DFT results

| crystal | symmetry | system | method | remark | result | experiment |
|---|---|---|---|---|---|---|
| B2 AlPt | - | - | r2SCAN+SOC | - | calculated band gap Eg 0.00 eV | AlPt (P213): band gap 0 eV (a metal, no gap) |
| IrLaSr | P3m1 | - | PBEsol | - | DOS within ~0.2 eV of EF 0.463 states/eV per atom; arithmetic mean of the Voigt and Reuss shear moduli 10.10 GPa; modulus of elasticity (Hill average) 26.85 GPa; c11 58.62 GPa; c12 22.53 GPa; c13 15.49 GPa | - |
| HgBe3Te4 | P-43m | +3% biaxial strain in the (110) plane | LDA | without LO-TO splitting | highest Γ-point phonon frequency 472 cm^-1 | - |
| Sn2Pb3GeTe6 | P1 | - | r2SCAN | - | enthalpy of formation -0.33 eV atom⁻¹ | - |
| Nb2CSb | R-3m | - | r2SCAN | - | enthalpy of formation -0.47 eV atom⁻¹ | - |
| Ti2TaHfN4 | I4/mmm | - | HSE06 | doubtful: it includes the strain energy of another functional's geometry | enthalpy of formation -1.58 eV atom⁻¹ | - |
| AgPd | P-6m2 | - | r2SCAN | - | c13 97.70 GPa; c33 237.6 GPa; c44 34.19 GPa; νH 0.354; longitudinal wave velocity of the polycrystalline aggregate 4.287 km/s; polycrystalline transverse sound velocity 2.035 km/s | - |
| Cu4Ca4SbAs3 | I4mm | at 10 GPa | HSE06 | - | volume per atom 18.3 Å³/atom | - |
| Ag2MgGeS4 | I-4 | - | r2SCAN+D3(BJ) | - | calculated band gap Eg 1.71 eV | - |
| MoHfGe | Pnma | +1% uniaxial strain along [010] | r2SCAN | - | d_max from Hf to its first coordination shell 3.140 Å; ⟨ε⊥⟩ -0.341 % | - |
| SnKClI2 | P21/m | - | HSE06 | - | calculated band gap Eg 2.81 eV | - |
| ordered AuBr0.5I0.5 | P-421m | at 2 GPa | SCAN | - | calculated lowest direct band-gap energy E_dir 1.615 eV | - |